In2GaAlP4 in I-42m; HSE06; calculated lowest direct bandgap 2.194 eV
Heusler ScCo2Sn, (001) biaxial strain, ε = -1.5%; PET-OMat-S (machine-learned potential); volume 14.7 A^3/atom [lab value: unstrained ScCo2Sn (Fm-3m): volume = 14.81 Å³/atom (diffraction)]